According to HISS, the (110) La4SSbSe2 surface [Imma, orthorhombic] (12.2 Å thin film) has a calculated bandgap energy of 0.00 eV. At the r²SCAN level, a scandium atom occupying a platinum lattice site in L10 CoPt [P4/mmm, tetragonal] (substituted fraction x = 1/16) shows a near-Fermi-level density of states (DOS, window half-width ≈ 0.4 eV) of 0.846 states/eV per atom, a spin polarisation near the Fermi level of -64.82 %, a net μ_spin per cell of 35.94 μ_B and a maximum local spin moment of 2.081 μ_B. At the r²SCAN level, O3Te [R-3c, rhombohedral] shows a lattice parameter along the a axis of 4.944 Å and a lattice parameter c of 13.08 Å. Measurements on O3Te (R-3c) find a = 4.9, c = 13.02 Å (powder X-ray diffraction). At the PET-OMAD-S (machine-learned potential) level, AsHf2 [P-62m, hexagonal] shows a C44 of 79.43 GPa, a νH of 0.307, a longitudinal sound speed in the polycrystalline material of 4.032 km s⁻¹, an aggregate shear-wave velocity VS of 2.129 km s⁻¹ and a Debye temperature ΘD from the average sound velocity of 266.7 K. At the GGA-PBEsol level, CPbSi8 [Cm, monoclinic] shows a near-Fermi-level density of states (DOS, window half-width ≈ 0.4 eV) of 0.200 states/eV per atom. According to BEEF-vdW, the (100) surface of La2Ir2Cu [Immm] (8.6 Å film) (remark: doubtful: it includes the strain energy of another functional's geometry) has an E_surf of 1.09 J/m^2. At the r2SCAN+rVV10 level, Ga6AlN7 [I-4m2] shows a formation energy per atom of -0.84 eV per atom. According to HSE06, a neutral Cl interstitial in MgH6Cu3O6Cl2 [P-3m1] (36-atom cell, from the pure elements) (remark: doubtful: it includes the strain energy of another functional's geometry) has a formation enthalpy of 2.17 eV.